DFT results

At the GFN1-xTB (tight binding) level, C5Ti3VW (space group No. 160) shows a Hill-averaged shear modulus G_H of 143.7 GPa, a Hill-averaged Young's modulus of 366.9 GPa, an elastic constant C11 of 482.3 GPa, an elastic constant C12 of 198.4 GPa, an elastic constant C13 of 178.5 GPa and an elastic constant C33 of 399.5 GPa. According to LDA, NiCo2Si2 (space group P3m1) (on the lattice of NiCo2Ge2) has an average nearest-neighbor distance ⟨d_NN⟩ of 2.308 Å and an average distance from the Si site to the atoms in its nearest-neighbour shell of 2.449 Å. According to HSE06@PBE, an atomically thin sheet of S2Sn has a computed direct band gap of 2.708 eV. According to r2SCAN, CN4Nb4Ta (space group No. 38) has a DOS within ~0.2 eV of E_F of 0.311 states/eV per atom. According to r2SCAN, CaFe3O12Ru4 (space group No. 204) has a maximum spin magnetic moment on a single atom of 3.840 μB. At the r2SCAN+rVV10 level, AlO6Pb2Ta (space group No. 225) shows a hole effective mass (harmonic mean over directions) of 0.457 m_e, a Hill-averaged shear modulus G_H of 104.2 GPa, a Hill-averaged Young's modulus of 265.6 GPa, an elastic constant C11 of 308.6 GPa and an elastic constant C12 of 141.0 GPa. At the PBE+D3 level, Cu2Se (space group R-3m) shows a computed direct band gap of 0.661 eV. Measurements on Cu2Se (fluorite, Fm-3m) find a band gap of 1.2 eV (300 K, direct, uncertain). At the PBE level, beta-quartz GeO2 shows a volume per atom of 17 A^3/atom. When GeO2 (P42/mnm) is measured, the volume is 9.21 Å³/atom (diffraction). According to PBE, Fe9Ge5Y4 (space group No. 160) has a magnetic moment of 0.3 μB/atom. According to PET-OMat-S (machine-learned potential), CaMoO6Sr2 (space group No. 225) (at 4.5 GPa) has a volume per atom of 14 A^3/atom. As measured, CaMoO6Sr2 (P21/c) at ambient pressure has a volume of 13.79 Å³/atom (diffraction). At the LDA (VWN) level, CdS2Sn (space group No. 99) (remark: doubtful) shows a DOS within ~0.2 eV of E_F of 0.148 states/eV per atom. According to LDA, an atomically thin sheet of Sb2Te3 (+0.8% uniaxial strain along a shortest lattice vector) has a strain energy of 0.390 meV/atom and a σ_2D (uniaxial, tensile positive) of 0.497 N/m. At the PBE level, BaS3Zr (space group No. 194) (on the lattice of BaZrSe3) shows a computed energy band gap of 0.3 eV. Experiment gives unstrained BaS3Zr (orthorhombic perovskite, Pnma) a band gap of 1.96 eV (single crystal, 80 K, photoluminescence). At the LDA+U level, HfO4Ti (space group No. 119) (+2% biaxial strain in the (001) plane, other dimensions held) shows a strain energy of 15.10 meV/atom and a ⟨σ_∥⟩ (tension positive) of 9.238 GPa. According to LDA, Mn2SeTe (space group R3m) (spins alternating (0001) planes) has a maximum spin magnetic moment on a single atom of 4.131 μB. According to rVV10, MoPtSe4 (space group No. 10) has a DOS within ~0.2 eV of E_F of 0.641 states/eV per atom.